Volume: theory against experiment

TbPtGe (Pnma). Calculations give 19.82 Å³/atom with DFT-PBE and 19.44 Å³/atom with DFT (r2SCAN). In the lab it is 18.98 Å³/atom (diffraction).

rock-salt GdN. Calculations give 14.54 Å³/atom with DFT (LDA), 15.41 Å³/atom with hybrid DFT (HSE06) and 14.93 Å³/atom with DFT-PBEsol. In the lab it is 15.62 Å³/atom (diffraction).

epsilon-Fe2N (P-31m). Calculations give 10.09 Å³/atom with DFT (r2SCAN). Measurements give 9.75 Å³/atom (diffraction).

Br (Cmce). Calculations give 31.3 Å³/atom with r2SCAN+D3, 30.49 Å³/atom with r2SCAN+rVV10 and 27.41 Å³/atom with DFT (LDA). In the lab it is 32.99 Å³/atom (170 K, diffraction) and 33.99 Å³/atom (250 K, diffraction).